We ran DFT-r2SCAN on PbCd3Se2S2 in C2 (remark: without LO-TO splitting) and found that its highest zone-center phonon is 284 cm-1.
When Co2AlSi2 in P-3m1 (+3% biaxial strain in the (0001) plane, other dimensions held) is calculated with PET-OMat-S (machine-learned potential) (remark: without LO-TO splitting), the highest zone-center phonon is 407 cm-1.
We ran DFT-HSE06 on CaZnGa in P63/mmc (remark: without LO-TO splitting) and found that its highest zone-center phonon is 198 cm-1.
When NaHI2 in I4/mcm is calculated with SevenNet-0 (machine-learned potential) (remark: without LO-TO splitting), the highest zone-center phonon is 482 cm-1.
When Ti2GaN in R-3m is calculated with DFT-PBEsol (remark: without LO-TO splitting), the highest zone-center phonon is 615 cm-1.
We ran DFT-PBEsol on BeCd3S2Se2 in R3m (-0.5% biaxial strain in the (10-10) plane) (remark: without LO-TO splitting) and found that its highest zone-center phonon is 591 cm-1.
When Ba6S5Te in C2/m is calculated with SevenNet-0 (machine-learned potential) (remark: without LO-TO splitting), the highest zone-center phonon is 208 cm-1.
We ran DFT-r2SCAN on Al5C3N in P63mc (+2% biaxial strain in the (0001) plane) (remark: without LO-TO splitting) and found that its highest zone-center phonon is 895 cm-1. As measured, unstrained Al5C3N (P63mc) has a highest zone-centre phonon of 855 cm⁻¹ (powder, Raman backscattering).
When MgCd2WO6 in R3 is calculated with DFT-PBEsol (remark: without LO-TO splitting), the highest zone-center phonon is 798 cm-1.
We ran DFT-PBEsol on LaPt2GaGe in I4mm (remark: without LO-TO splitting) and found that its highest zone-center phonon is 227 cm-1.
When BeHg3S2Se2 in Fmm2 (-2% biaxial strain in the (001) plane) is calculated with SevenNet-0+D3(BJ) (machine-learned potential) (remark: without LO-TO splitting), the highest zone-center phonon is 498 cm-1.
We ran r²SCAN+rVV10 on MoN2F4 in P-1 (-1.6% uniaxial strain along [100]) (remark: without LO-TO splitting) and found that its highest zone-center phonon is 2417 cm-1.